First-principles data

Compound  Space group  System  Functional  Remark  Volume per atom [Å³ per atom]  observed
tetragonal Y₆Pd₂LiHg₃  I4mm  -  GAM  -  25.5  -
hexagonal YCu  P6₃/mmc  -  HSE06  -  23.1  -
orthorhombic ordered Sr₀.₇₅Ca₀.₂₅S  Cmmm  -  SevenNet-l3i5 (machine-learned potential)  -  26.8  -
ZrAgZn2  F-43m  -  r2SCAN  -  16.8  -
orthorhombic Cs₂ZnSn  Cmcm  -  PBEsol  -  41.7  -
tetragonal Cu₄MnSe₄  I4̄2m  P = 4 GPa  r2SCAN  -  18.4  -
HfNbSe4  P2/m  -  HSE06+D3(BJ)  -  21.5  -
monoclinic Ag₂SnSTeSe  Cc  -  r2SCAN  -  28.3  -
AlN  P42/mnm  at 3 GPa  OFR2  -  10.7  AlN (P63mc) at ambient pressure: volume = 10.43 Å³/atom (diffraction)
tetragonal HfTaC₂  P4/mmm  -  PET-OMAD-S (machine-learned potential)  -  11.5  -
orthorhombic Pt₃In  Cmmm  -  PET-OMat-S (machine-learned potential)  -  16.7  Pt3In (Pm-3m): volume = 15.86 Å³/atom (diffraction)
Na2InSbI6  R3  -  LDA  -  36.5  -
orthorhombic ordered CdS₀.₄Te₀.₆  Imm2  -  PBEsol  -  30.0  -
triclinic CdHBr  P1  -  PET-OMat-S (machine-learned potential)  -  29.8  -
tetragonal LiO  P4₂/mnm  -  r2SCAN  -  9.6  LiO (P63/mmc): volume = 8.47 Å³/atom (diffraction)
monoclinic Ag₂ZnSiSe₂S₂  C2  -  HSE06  -  22.7  -
hexagonal MnB₂  P6₃/mmc  -  HSE06  doubtful  8.5  MnB2 (P6/mmm): volume = 7.93 Å³/atom (diffraction)
LiHfRhGe  F-43m  -  MS2  -  14.7  -
tetragonal Pb₃MgSe₄  P4/mmm  -  r²SCAN+SOC  -  27.5  -
orthorhombic BaIn₃Bi  Fmm2  -  PET-OMat-S (machine-learned potential)  doubtful: it relaxed to a cell whose proportions differ from the given one's by over 8%  34.5  -
tetragonal KNaZrCl₆  I4̄  -  PET-MAD-S 1.6 (machine-learned potential)  -  27.3  -
hexagonal GaN  -  ε_biax = +2% in the (112̄0) plane  LDA  -  11.5  unstrained GaN (P63mc): volume = 11.52 Å³/atom (diffraction)
PdNi5  Cmmm  -  HSEsol  doubtful: the cell isn't fully relaxed  11.6  -
monoclinic Ag₂Cu₃Al₂  C2/m  -  PBEsol  -  13.7  -
CuSc2O  R3m  -3% biaxial strain in the (0001) plane  SevenNet-0 (machine-learned potential)  -  13.4  -
Zr3TiO8  P-43m  +1.6% biaxial strain in the (001) plane  r²SCAN+D3(BJ)-ATM  -  11.1  -
orthorhombic MgCuO₂  Cmme  -  LDA  -  9.0  -
trigonal V₆Sn₂O  P3̄m1  -  r2SCAN  -  14.0  -
hexagonal Mg₂ZnBN₃  P6₃/mmc  -  PBEsol  -  12.1  -
monoclinic Al₃PAsSb  Cm  -  PBEsol  -  24.0  -
tetragonal Mo₃NbN₄  I4/mmm  -  PET-OMAD-S (machine-learned potential)  -  10.1  -
AuBiOTe  Cmme  at 4.5 GPa  HSE06  -  20.6  -